Simulation summary

Crystal  Space group  Case  Theory  Remark  Result  experimental value
Sn3ZnO4  Amm2  ultrathin sheet, 3 layers thick  rVV10  doubtful  E_vac − E_VBM 4.29 eV  -
AmSb  R-3m  Cd-on-Sb substitution, 1 out of 14  DFT (PBEsol)  -  lattice parameter a 4.426 angstrom; unit cell dimension c 10.77 angstrom; mean dopant-site bond length (CN = 6) 3.263 angstrom; ΔV_atom/V_atom 1.211 %  -
SrCa2Al  -  thin (110)-oriented layer, film thickness ~8 Å, plane indexed on the ordered lattice, La replacing the outermost Ca atoms  rMS-RPBEl  -  electronic DOS in a window of about ±0.2 eV centered on the Fermi energy 1.147 states/eV per atom  -
BaPd2InAl  P4/nmm  -  hybrid DFT (HSE06)  doubtful: it includes the strain energy of another functional's geometry  formation enthalpy -0.78 eV per atom  -
TaPd2  Fmmm  -  DFT (r2SCAN)  -  θ_D^el 282.7 K  -
Zr4ZnGaC2  P-6m2  Ta substituting for Zr (site 1 of 2), 1 in 16  MS-B86bl  doubtful: it includes the strain energy of another functional's geometry  substitutional energy 0.20 eV  -
BaCaPt  P4/nmm  (001) slab, slab thickness = 16.1 Å  r²SCAN+SOC  -  surface energy σ 0.35 J/m2  -
Hf3Zr3FeSn2  P-62m  -  vdW-DF3-opt1  -  electronic DOS in a window of about ±0.4 eV centered on the Fermi energy 0.963 states/eV per atom  -
CaMg3Cu3  P63/m  -  DFT (r2SCAN)  -  electronic DOS in a window of about ±0.4 eV centered on the Fermi energy 0.350 states/eV per atom  -
CsAgSe4  P212121  -  hybrid DFT (HSE06)  -  calculated largest E_g near the Fermi energy 2.160 eV; calculated energy of the lowest unoccupied state relative to the highest occupied state 2.160 eV  band gap = 1.63 eV (optical diffuse reflectance)
Ag2InNiF8  P2/m  neutral F vacancy (next to 1 In), 24-atom cell  DFT (LDA)  -  electronic DOS in a window of about ±0.4 eV centered on the Fermi energy 0.505 states/eV per atom; net magnetic moment of the simulation cell (spin only) 0.000 μ_B; max. atomic spin moment m_s 0.000 μ_B  -
ordered Hf1.5Zr0.5BiAs  P3m1  (11-20) slab, slab thickness = 9.8 Å  DFT (r2SCAN)  -  work function 4.03 eV  -